Calculated properties

- MnVAsSb (P3m1, trigonal), at a pressure of 4 GPa: PET-OMat-S (machine-learned potential) volume per atom 17.3 Å3/atom
- RbCdBr3 (P63mc, hexagonal): PET-OMAD-S+D3(BJ) (machine-learned potential) volume per atom 30.4 Å3/atom
- cubic PbHfO3 (Pm-3m), at 4 GPa, started as Pmmm: PET-OMat-S (machine-learned potential) volume per atom 14.0 Å3/atom [measured: PbHfO3 (Pbam) at ambient pressure: volume = 13.97 Å³/atom (diffraction)]
- V7SbO12 (C2/m): PBE+U volume per atom 11.0 Å3/atom
- Ta2InSnS4 (P-6m2), -1.5% uniaxial strain along [0001]: PET-OMat-S (machine-learned potential) volume per atom 21.2 Å3/atom
- SrNi2Ag3 (P6/mmm, hexagonal), -1% biaxial strain parallel to (0001): PBEsol volume per atom 17.7 Å3/atom
- Ta3Nb3Ge2 (R32, rhombohedral), +1.5% strain applied along the [0001] axis: PBE volume per atom 17.4 Å3/atom
- rock salt SnTe: PBEsol volume per atom 30.9 Å3/atom [measured: volume = 31.11 Å³/atom (diffraction)]
- SnGe (Imm2, orthorhombic), +2% strain applied along the [010] axis: GFN1-xTB (tight binding) volume per atom 28.5 Å3/atom
- RuIr (P4/mmm), +0.75% biaxial strain in the (001) plane: PW91 volume per atom 14.3 Å3/atom
- Na2Re2AsP (P4mm, tetragonal): PW91 volume per atom 19.0 Å3/atom
- BaSrHf2O6 (Amm2, orthorhombic): LDA volume per atom 13.7 Å3/atom
- Sc3Ta2 (P3m1, trigonal): PET-OMAD-S (machine-learned potential) volume per atom 20.3 Å3/atom
- Hf3ZrSe8 (Pmm2, orthorhombic): PBEsol volume per atom 23.0 Å3/atom
- NaSi (C2/c, monoclinic): PBE volume per atom 24.2 Å3/atom [measured: volume = 24.23 Å³/atom (293 K, diffraction)]
- Ta2O5 (I4/mmm, tetragonal), at a pressure of 3 GPa: PET-OMAD-S (machine-learned potential) volume per atom 18.4 Å3/atom [measured: Ta2O5 (Pmmm) at ambient pressure: volume = 12.73 Å³/atom (diffraction)]
- InGaN2 (Cm): MACE-MPA-0 (machine-learned potential) volume per atom 13.8 Å3/atom
- Heusler LaAg2In, +3% biaxial strain parallel to (110): PET-MAD-S 1.6 (machine-learned potential) volume per atom 23.8 Å3/atom [measured: unstrained LaAg2In (Fm-3m): volume = 22.90 Å³/atom (diffraction)]
- cubic AlSb: vdW-DF2 volume per atom 32.8 Å3/atom [measured: volume = 28.86 Å³/atom (diffraction)]
- yavapaiite-type BaSnP2O8: PBEsol volume per atom 14.2 Å3/atom [measured: volume = 14.13 Å³/atom (293 K, diffraction)]
- TaVN2 (Cm, monoclinic): MACE-MPA-0 (machine-learned potential) (remark: doubtful: it relaxed to a cell whose proportions differ from the given one's by over 8%) volume per atom 11.5 Å3/atom
- Ag (Fm-3m): PBE volume per atom 17.8 Å3/atom [measured: volume = 17.05 Å³/atom (293 K, diffraction)]
- FeB-type MnB, at a pressure of 3 GPa: PET-OMat-S (machine-learned potential) volume per atom 8.3 Å3/atom [measured: MnB (Pnma) at ambient pressure: volume = 8.59 Å³/atom (300 K, diffraction)]
- Sr2Zr2O3Se3 (Pmmm, orthorhombic): PBE volume per atom 21.7 Å3/atom
- CaMnSnO4 (Imma), +1% uniaxial strain along [100]: MACE-MPA-0 (machine-learned potential) volume per atom 14.4 Å3/atom
- WMo (Cmmm, orthorhombic), +1.6% strain applied along the [001] axis: PET-OMat-S (machine-learned potential) volume per atom 16.1 Å3/atom
- IrNi7Si8 (Cm, monoclinic), +2% biaxial strain parallel to (001): PBEsol volume per atom 12.4 Å3/atom
- ZrMoNi11 (Imm2, orthorhombic): PBE volume per atom 12.0 Å3/atom
- MoW2O9 (Cmmm, orthorhombic): PET-OMAD-S (machine-learned potential) volume per atom 15.0 Å3/atom
- Ga2PAs (Pmn21, orthorhombic): r2SCAN volume per atom 21.7 Å3/atom
- Sc2O3 (C2/m, monoclinic), -2.4% strain applied along the [001] axis: PET-OMat-S (machine-learned potential) volume per atom 12.2 Å3/atom [measured: unstrained Sc2O3 (Ia-3): volume = 11.89 Å³/atom (296 K, diffraction)]
- Nd4NiCd (F-43m, cubic): PBE volume per atom 28.2 Å3/atom